Computed values

Within r2SCAN, a (001) slab of body-centered cubic Mo (thickness t = 9.4 Å) (remark: doubtful: it includes the strain energy of another functional's geometry) is found to have a surface energy of 3.4 J m-2. In the lab, Mo (Im-3m) shows a mean surface energy of 1.96 J/m² (solid-vapor, at the melting point).
FeRbS₂ (C2/c, No. 15) was studied in PBEsol, where its cell length a equals 7.048 Å, its lattice parameter b equals 11.42 Å, its lattice parameter c equals 5.131 Å, its volumetric mass density equals 3.546 g/cm^3, its average nearest-neighbor distance ⟨d_NN⟩ equals 2.428 Å and its lattice parameter β (conventional cell) equals 111.2 °. In experiments on it, a = 7.234, b = 11.739, c = 5.441 Å (295 K, powder X-ray diffraction, on the paper's own axes) and the density is 3.21 g/cm³ (X-ray density, X-ray diffraction).
A (100) slab of CdHgTe₃Zn (Imm2, No. 44) (thickness t = 6.7 Å) was studied in PBEsol, where its calculated minimum direct band gap equals 1.138 eV.
Within PBE, ordered Ba₀.₅Sr₀.₅ZrO₃ (I-42m, No. 121) is found to have an electron band mass of 0.70 m_e.
Within PBEsol, a neutral Sn antisite on the S site (next to 6 Pb) in Pb₂S₃Sn (P-3m1, No. 164) (24-atom host supercell) is found to have an average outward displacement of the defect's nearest neighbors of 0.035 Å and a largest displacement magnitude among host-lattice atoms of 0.111 Å.
Within RPBE, a (110) slab of antifluorite Li₂Se (thickness t = 17.0 Å) (remark: doubtful: it includes the strain energy of another functional's geometry) is found to have a surface energy of 0.4 J m-2.
Zn substituting for Co in Co3PtSi4 (R3) (1 in 12) was studied in PBEsol, where its cell length a equals 6.378 Å, its lattice parameter c equals 7.931 Å, its average of the 13 shortest interatomic distances from the doping site equals 2.632 Å and its relative change in mean atomic volume equals 1.888 %.
The (100) surface of HfZrSe4 (I-4m2) (10.5 Å film) was studied in LAK, where its EA equals 5.1 eV.
The (101) surface of YCo2B2 (I4/mmm) (13.3 Å film) was studied in PBEsol (remark: doubtful: it includes the strain energy of another functional's geometry), where its surface energy equals 2.7 J m-2.
A (001) slab of PdTe₂ (Pa-3, No. 205) (thickness t = 13.1 Å) was studied in PBEsol, where its vacuum work function equals 4.6 eV.
Within r2SCAN, a neutral H interstitial in C₂HfN₃Zr₄ (Cm, No. 8) (30-atom host supercell) is found to have an average DOS within approximately ±0.4 eV of the Fermi level of 0.245 states/eV per atom.
Within PBE, a (001) slab of Ge₃Pt₂ (Pnma, No. 62) (thickness t = 9.3 Å) is found to have a vacuum work function of 4.6 eV.
Within optB86b-vdW, a free-standing 2D crystal of ordered W₀.₅Mo₀.₅Se₂ (Pmma, No. 51) (thickness 1 layer) is found to have a calculated minimum direct band gap of 1.531 eV. Measurements on bulk W0.5Mo0.5Se2 (alloy, P63/mmc) find a smallest direct gap of 1.56 eV (optical absorption at room temperature).
A (010) slab of Cd₃SeTe₂ (Imm2, No. 44) (thickness t = 13.5 Å) was studied in LAK, where its EA equals 4.0 eV.
Within PET-OMat-S (machine-learned potential), the (11-20) surface of Pb2SSe (R-3m) (8.5 Å film) is found to have a surface energy of 0.2 J m-2.
Within r2SCAN+rVV10, N₂WZr (P-6, No. 174) (remark: doubtful: it includes the strain energy of another functional's geometry) is found to have a formation energy of -1.2 eV per atom.
As₃GaIn₅P₃ (P31m, No. 157) was studied in PBE, where its mean atomic volume equals 27 Å³ per atom.
Within PBE, substitutional vanadium on the W site in Hf₂N₆Nb₃W (P3m1, No. 156) (substituted fraction x = 1/4) is found to have a cell length a of 3.008 Å, a lattice parameter c of 16.71 Å, an average of the 6 shortest interatomic distances from the doping site of 2.176 Å and a relative change in mean atomic volume of -0.578 %.
Ba₂O₆TaZr (Fm-3m, No. 225) was studied in PBEsol, where its cell length a equals 8.273 Å.
A (001) slab of rutile MoO₂ (thickness t = 7.9 Å) was studied in PBEsol, where its vacuum work function equals 4.0 eV. Measurements on MoO2 (P21/c) find a work function of 5.9 eV (photoemission spectroscopy).
A (10-10) slab of CoCu (P6₃/mmc, No. 194) (thickness t = 6.4 Å) was studied in PBEsol, where its surface energy equals 2.1 J m-2.
Within SevenNet-0 (machine-learned potential), ordered Cd₀.₆Zn₀.₁Hg₀.₃Se₀.₂Te₀.₈ (C2, No. 5) is found to have a S-wave velocity of the polycrystalline material of 1.304 km/s and a θ_D from elastic constants of 134.5 K.
Au2O3 (Fdd2) was studied in SevenNet-0 (machine-learned potential), where its mean atomic volume equals 14 Å³ per atom. In the lab, Au2O3 (Fdd2) shows a volume of 12.95 Å³/atom (diffraction).
Within PBE, Ge2As2O (Cmc21) (remark: doubtful) is found to have a static dielectric constant κ of 16.
Within LDA, ordered Hg₀.₅Zn₀.₅Se₀.₅Te₀.₅ (R3m, No. 160) is found to have a mean atomic volume of 27 Å³ per atom.
Within PBEsol, a (001) slab of AsF₆Na (Fm-3m, No. 225) (thickness t = 4.0 Å) is found to have a calculated energy gap of 5.4 eV.
Within PBE+rVV10L, a (010) slab of GeSi₂ (Imm2, No. 44) (11.8 Å slab, dangling bonds saturated with H) is found to have an ionization potential of 4.6 eV.
Within RPBE, a sheet of TiSn2Se6 is found to have a vacuum work function of 5.6 eV.
Substitutional Br on the S site (site 1 of 4) in As₂CrKS₇ (C2, No. 5) (substituted fraction x = 1/21) was studied in PBEsol, where its total spin moment per cell equals 8 Bohr magnetons and its largest single-site spin moment (m_max) equals 2.606 Bohr magnetons.
Within HSE06, a sheet of Sn3GeS5Se3 (remark: doubtful) is found to have an ionization potential of 6.5 eV.
A (0001) thin film of N₄Si₃ (thickness ≈ 7 Å) was studied in r2SCAN, where its ionization potential equals 5.9 eV.
Within r2SCAN, a neutral vacant O site (4-fold site) in orthorhombic BaO₃Pb (pure-element reservoirs, 30-atom supercell) is found to have a defect formation enthalpy ΔH_f of 1.9 eV.